Simulation summary

VPt₂Ni₂ intermetallic (C2/m) / PBEsol / DOS within ~0.2 eV of EF 1.336 states/eV per atom
Y₂PdZnO₆ (yttrium palladium zinc oxide) (R3̄) / PBEsol / lowest q = 0 optical phonon frequency ν_opt (minus sign if imaginary) 123.7 1/cm
Sb (I4/mmm) / mBEEF / average volume per atom 25.9 A^3/atom; vs experimental value: Sb (R-3m): volume 30.14 Å³/atom (diffraction)
Hf₂PtSSe₅ (P3m1), at p = 4 GPa / r2SCAN+rVV10 (remark: without LO-TO splitting) / highest Γ-point phonon frequency 333 1/cm
ordered Cd₀.₅Hg₀.₂₅Zn₀.₂₅Te (P3m1) / LDA / lowest q = 0 optical phonon frequency ν_opt (minus sign if imaginary) 19.83 1/cm
YRuAl intermetallic (P6̄m2) / r²SCAN / E_form -0.46 eV per atom
TiMnCoSn intermetallic (F4̄3m), -1.5% biaxial strain parallel to (001) / PET-OMat-S (machine-learned potential) / lowest q = 0 optical phonon frequency ν_opt (minus sign if imaginary) 212.3 1/cm
Ni₂B (nickel boride) (I4/mcm) / rev-vdW-DF2 / DOS within ~0.2 eV of EF 0.607 states/eV per atom
Mo₂WB₂ (molybdenum tungsten boride) (P4/mbm) / revTPSS / computed Eg 0.00 eV
ordered In₀.₂Al₀.₈Sb₀.₂As₀.₈ (Imm2), at p = 6 GPa / HLE17 / computed Eg 1.11 eV
Ti2Nb2C3 (I4/mmm), on the lattice of Ti2W2C3 / PBEsol / phonon-limited basal-plane resistivity at 300 K 21.70 μΩ-cm / ρc (phonon-limited, 300 K) 35.70 μΩ-cm / electron-phonon coupling constant λ 0.471 / electronic mean free path at T = 300 K 4.499 nm
MoGeO₂ (R3̄m), uniaxial [112̄0] strain of -2% / PBEsol / average volume per atom 11.6 A^3/atom
ordered MgS₀.₂Se₀.₈ (Immm), uniaxial [010] strain of +2.4% / HSE06 / computed Eg 2.65 eV
Sr₂PtZn intermetallic (Amm2) / MS-B86bl / E_form -0.51 eV per atom
Rb₂CaCl₄ (rubidium calcium chloride) (I4/mmm) / PBEsol (remark: without LO-TO splitting) / highest Γ-point phonon frequency 298 1/cm
Ga₂GeSe (I4̄2d), at p = 6 GPa / r²SCAN / lowest q = 0 optical phonon frequency ν_opt (minus sign if imaginary) 60.78 1/cm
KRb₂InF₄ (potassium rubidium indium fluoride) (Pm) / LC-ωPBE / computed Eg 8.66 eV
TaMo₄N₅ (tantalum molybdenum nitride) (Amm2) / r²SCAN / resistivity ρ at 300 K 47.0 μΩ-cm
ordered InAl₀.₅Ga₀.₅Se₃ (P1), at p = 4 GPa / HSE06 / computed Eg 1.98 eV
Ti₂W intermetallic (C2/m) / SevenNet-l3i5 (machine-learned potential) / lowest q = 0 optical phonon frequency ν_opt (minus sign if imaginary) 93.33 1/cm
Li5Pt (P-62m) / r²SCAN / computed Eg 0.00 eV
ZnPt2In (Pmm2) / PBEsol / average volume per atom 15.8 A^3/atom
MgSiPAs (I2₁2₁2₁) / GW (G0W0 from r2SCAN) / computed Eg 2.02 eV
Zr₃O (zirconium oxide) (P6₃22) / optB86b-vdW / DOS within ~0.2 eV of EF 0.722 states/eV per atom
Sr₂MgI₆ (strontium magnesium iodide) (C2/m) / LDA (remark: doubtful: it includes the strain energy of another functional's geometry) / E_form -1.81 eV per atom
LiAl₂ intermetallic (Fm3̄m) / HSE12+SOC / computed Eg 0.00 eV
Ba2RuSnO6 (P4/mmm) / HSE06 (remark: doubtful) / E_form -2.01 eV per atom
ordered TlHf₀.₅Zr₀.₅S₂Cl (Pm) / r²SCAN / computed Eg 1.55 eV
perovskite KTaO₃, P4mm starting geometry / HSE06 / computed minimum direct energy gap 3.653 eV; vs experimental value: smallest direct gap 4.15 eV (295 K, spectroscopic ellipsometry)
tetragonal YC2 (I4/mmm), -1% biaxial strain in the (001) plane / rSCAN / average volume per atom 13.6 A^3/atom; vs experimental value: unstrained YC2 (I4/mmm): volume 13.95 Å³/atom (diffraction)
K₃ZnF₆ (potassium zinc fluoride) (P1̄) / PET-MAD-S 1.6 (machine-learned potential) / average volume per atom 16.2 A^3/atom
Ta₂NbC₂Si (I4mm) / PBEsol / average volume per atom 13.8 A^3/atom